1. TiCr2 (Fd-3m, No. 227), -1.5% biaxial strain in the (001) plane: PBEsol (remark: without LO-TO splitting) highest zone-center phonon 436 cm⁻¹
2. HfNb5C3N3 (P3m1, No. 156): r2SCAN+SOC density of states within about 0.4 eV of the Fermi level 0.310 states/eV per atom
3. Ti2WIn (P4/mmm, No. 123), +3% uniaxial strain along [110]: PBEsol volume 17.2 Å³ per atom
4. Al2In2P3Sb (Pmm2, No. 25): LDA (remark: doubtful) hole mass (harmonic mean over directions) 0.350 m_e
5. MgZrPdGa (F-43m, No. 216): MS2 volume 17.4 Å³ per atom
6. Cd3Hg2SeTe4 (R3m, No. 160), -1.6% biaxial strain in the (10-10) plane: Stillinger-Weber (force field) (remark: without LO-TO splitting) highest zone-center phonon 238 cm⁻¹
7. Hf2Ge (I4/mcm, No. 140): PBEsol resistivity from phonons at 300 K (in the basal plane) 34.25 μΩ cm, resistivity from phonons at 300 K (along c) 12.85 μΩ cm, electron-phonon coupling constant λ 0.258, electrons' mean free path at 300 K 9.124 nm; vs observed: resistivity 40 μΩ cm (polycrystal, 293 K, four-probe)
8. SiC (carborundum) (P42/mnm, No. 136), -3% uniaxial strain along [100], other dimensions held: r²SCAN energy relative to the unstrained cell 12.02 meV/atom, uniaxial stress, positive in tension -11.83 GPa